Task: estimate the r2SCAN result for CuW5 in P4/mmm, no. 123.
Answer: volume 15 Å3/atom

Task: estimate the PET-MAD-S 1.6 (machine-learned potential) result for PbZrBa2O6 in I4/m, no. 87.
Answer: volume 15 Å3/atom

Q: What does HSE06 give for Ag2InGaTe4 in I-4?
A: The volume is 33 Å3/atom.

Task: estimate the HSE06 result for HgZr2ScN in P4/mmm, no. 123.
Answer: volume 18 Å3/atom

Task: estimate the WC result for CaMoB4 in P6/mmm.
Answer: volume 10 Å3/atom

Task: estimate the PET-OMAD-S (machine-learned potential) result for CuTi3 in P4/mmm, no. 123.
Answer: volume 15 Å3/atom
Experimentally, CuTi3 (P4/mmm) has a volume of 15.53 Å³/atom (diffraction).

Task: estimate the WC result for CdTe (cadmium telluride) (biaxially strained by +1% in the (111) plane).
Answer: volume 34 Å3/atom
In experiments on unstrained CdTe (F-43m), the volume is 34.01 Å³/atom (diffraction).

Q: What does PBEsol give for Ti6PtAu in Pm-3?
A: The volume is 16 Å3/atom.

Task: estimate the r2SCAN result for MgSe (magnesium selenide) in P4_2/mnm, no. 136 (under an applied pressure of 3 GPa).
Answer: volume 26 Å3/atom

Task: estimate the PBEsol result for Fr2PdH6 in Fm-3m (at 1 GPa).
Answer: volume 19 Å3/atom

Q: What does WC give for Ga3Al3P4As2 in P3m1?
A: The volume is 21 Å3/atom.

Task: estimate the PBEsol result for Ga2Mn2YC in P4/mmm, no. 123 (-3% strain applied along the [100] axis).
Answer: volume 13 Å3/atom

Task: estimate the PBEsol result for AgMg3Ca2 in R-3m, no. 166.
Answer: volume 25 Å3/atom

Task: estimate the PET-MAD-S 1.6 (machine-learned potential) result for NbTa2CN2 in Cm, no. 8.
Answer: volume 11 Å3/atom

Task: estimate the HISS result for SnCdPAs in I2_12_12_1, no. 24.
Answer: volume 26 Å3/atom

Task: estimate the HSE06 result for ZnAgGe in F-43m, no. 216.
Answer: volume 19 Å3/atom